{"formula": "NbHfB2", "sg": "#166", "case": "at the lattice parameters of HfNbC2", "xc": "r2SCAN", "density of states within about 0.2 eV of the Fermi level [states/eV per atom]": 0.317, "mean Fermi velocity [10⁵ m/s]": 7.513, "Drude plasma energy (mean over directions) [eV]": 6.660, "Drude plasma energy (in the basal plane) [eV]": 6.697, "Drude plasma energy (along c) [eV]": 6.588, "resistivity times mean free path, ρλ (mean over directions) [10⁻¹⁶ Ω m²]": 9.118}
{"formula": "TlSr", "sg": "#221", "xc": "r2SCAN", "density of states within about 0.2 eV of the Fermi level [states/eV per atom]": 0.508, "mean Fermi velocity [10⁵ m/s]": 8.833}
{"formula": "ZrTiN", "sg": "Pmn21", "xc": "r2SCAN", "density of states within about 0.2 eV of the Fermi level [states/eV per atom]": 0.454, "shear modulus (Hill average) [GPa]": 101.7, "Young's modulus (Hill average) [GPa]": 259.6, "Drude plasma energy (mean over directions) [eV]": 3.672, "resistivity times mean free path, ρλ (mean over directions) [10⁻¹⁶ Ω m²]": 14.75, "Poisson's ratio (Hill average)": 0.277}
{"formula": "γ-CuTi-type AgTi", "xc": "LDA", "density of states within about 0.2 eV of the Fermi level [states/eV per atom]": 0.484, "mean Fermi velocity [10⁵ m/s]": 3.730}
{"formula": "Ti3Ru2Al", "sg": "P4/mmm", "xc": "vdW-DF-C09", "density of states within about 0.2 eV of the Fermi level [states/eV per atom]": 0.623}
{"formula": "B2 TiAl", "sg": "Pm-3m", "case": "on the lattice of TiMo", "xc": "PBEsol", "density of states within about 0.2 eV of the Fermi level [states/eV per atom]": 1.115, "mean Fermi velocity [10⁵ m/s]": 2.782, "elastic constant C11 [GPa]": 97.96, "elastic constant C12 [GPa]": 149.6, "elastic constant C44 [GPa]": 82.74, "Drude plasma energy (mean over directions) [eV]": 4.389}
{"formula": "A15 trimolybdenum silicide", "sg": "#223", "xc": "AM05", "density of states within about 0.2 eV of the Fermi level [states/eV per atom]": 0.490}
{"formula": "TiHf2C3", "sg": "#71", "case": "at the lattice parameters of Nb2TiC3", "xc": "r2SCAN", "density of states within about 0.2 eV of the Fermi level [states/eV per atom]": 0.121}
{"formula": "NbTaC", "sg": "#156", "xc": "r2SCAN", "density of states within about 0.2 eV of the Fermi level [states/eV per atom]": 0.244, "mean Fermi velocity [10⁵ m/s]": 4.150, "Drude plasma energy (mean over directions) [eV]": 3.356, "Drude plasma energy (in the basal plane) [eV]": 3.237, "Drude plasma energy (along c) [eV]": 3.583, "resistivity times mean free path, ρλ (mean over directions) [10⁻¹⁶ Ω m²]": 24.39}
{"formula": "AlInSi", "sg": "#216", "case": "at the lattice parameters of LiAlSi", "xc": "PBEsol", "density of states within about 0.2 eV of the Fermi level [states/eV per atom]": 0.342, "mean Fermi velocity [10⁵ m/s]": 9.241}
{"formula": "Ag", "sg": "Fm-3m", "case": "at 10 GPa", "xc": "LDA", "density of states within about 0.2 eV of the Fermi level [states/eV per atom]": 0.251, "mean Fermi velocity [10⁵ m/s]": 14.52, "Drude plasma energy (mean over directions) [eV]": 9.485, "resistivity times mean free path, ρλ (mean over directions) [10⁻¹⁶ Ω m²]": 8.014, "expt.": "Ag (Fm-3m) at ambient pressure: plasma energy = 9.02 eV (Drude fit to optical data)"}
{"formula": "D022 vanadium trialuminide", "sg": "#139", "case": "under uniaxial strain of +3% in the [110] direction", "xc": "r2SCAN", "remark": "doubtful", "density of states within about 0.2 eV of the Fermi level [states/eV per atom]": 0.165}
{"formula": "rock-salt TaC", "sg": "Fm-3m", "case": "+1.6% biaxial strain in the (001) plane", "xc": "PBEsol", "density of states within about 0.2 eV of the Fermi level [states/eV per atom]": 0.322, "mean Fermi velocity [10⁵ m/s]": 9.403, "Drude plasma energy (mean over directions) [eV]": 8.159, "Drude plasma energy (in the basal plane) [eV]": 8.127, "Drude plasma energy (along c) [eV]": 8.222, "resistivity times mean free path, ρλ (mean over directions) [10⁻¹⁶ Ω m²]": 7.033, "expt.": "unstrained TaC (Fm-3m): plasma energy = 7.9 eV (fit to optical phase data)"}
{"formula": "LaAuGe", "sg": "P63mc", "case": "at 1.5 GPa", "xc": "LDA", "remark": "doubtful", "density of states within about 0.2 eV of the Fermi level [states/eV per atom]": 0.280}
{"formula": "Ta2HfC3", "sg": "#139", "xc": "PBE", "density of states within about 0.2 eV of the Fermi level [states/eV per atom]": 0.285}
{"formula": "Al3Ag", "sg": "#187", "xc": "PBEsol", "density of states within about 0.2 eV of the Fermi level [states/eV per atom]": 0.313, "mean Fermi velocity [10⁵ m/s]": 10.73, "shear modulus (Hill average) [GPa]": 35.81, "Young's modulus (Hill average) [GPa]": 95.15, "elastic constant C11 [GPa]": 143.2, "elastic constant C12 [GPa]": 62.00}
{"formula": "AlNaSi", "sg": "#129", "xc": "PBE", "density of states within about 0.2 eV of the Fermi level [states/eV per atom]": 0.133}
{"formula": "AuLi3", "sg": "#225", "case": "under uniaxial strain of +3% in the [001] direction", "xc": "WC", "density of states within about 0.2 eV of the Fermi level [states/eV per atom]": 0.326, "mean Fermi velocity [10⁵ m/s]": 7.345}
{"formula": "hexagonal close-packed calcium", "case": "initial space group Cmcm", "xc": "r2SCAN", "density of states within about 0.2 eV of the Fermi level [states/eV per atom]": 1.169, "mean Fermi velocity [10⁵ m/s]": 4.219, "Drude plasma energy (mean over directions) [eV]": 3.822, "Drude plasma energy (in the basal plane) [eV]": 3.576, "Drude plasma energy (along c) [eV]": 4.273, "resistivity times mean free path, ρλ (mean over directions) [10⁻¹⁶ Ω m²]": 16.73}
{"formula": "Cu3Au-type InPt3", "xc": "PBEsol", "density of states within about 0.2 eV of the Fermi level [states/eV per atom]": 0.742, "mean Fermi velocity [10⁵ m/s]": 3.960, "shear modulus (Hill average) [GPa]": 76.36, "Young's modulus (Hill average) [GPa]": 206.2, "elastic constant C11 [GPa]": 300.2, "elastic constant C12 [GPa]": 194.1}
{"formula": "SbBN2", "sg": "#115", "case": "at the lattice parameters of AlBN2", "xc": "optB88-vdW", "density of states within about 0.2 eV of the Fermi level [states/eV per atom]": 0.385, "mean Fermi velocity [10⁵ m/s]": 3.802}
{"formula": "face-centered cubic gold", "case": "biaxially strained by +1.5% in the (110) plane", "xc": "r2SCAN", "density of states within about 0.2 eV of the Fermi level [states/eV per atom]": 0.271, "mean Fermi velocity [10⁵ m/s]": 14.25, "Drude plasma energy (mean over directions) [eV]": 9.091, "resistivity times mean free path, ρλ (mean over directions) [10⁻¹⁶ Ω m²]": 8.602, "mean in-plane stress, positive in tension [GPa]": 2.151, "expt.": "unstrained Au (Fm-3m): plasma energy = 9.01 eV (unscreened Drude value)"}
{"formula": "L10 ZnPt", "sg": "#123", "xc": "optB88-vdW", "density of states within about 0.2 eV of the Fermi level [states/eV per atom]": 0.231, "mean Fermi velocity [10⁵ m/s]": 11.03}
{"formula": "B2 ZnY", "sg": "#221", "xc": "r2SCAN", "density of states within about 0.2 eV of the Fermi level [states/eV per atom]": 0.917, "mean Fermi velocity [10⁵ m/s]": 3.713}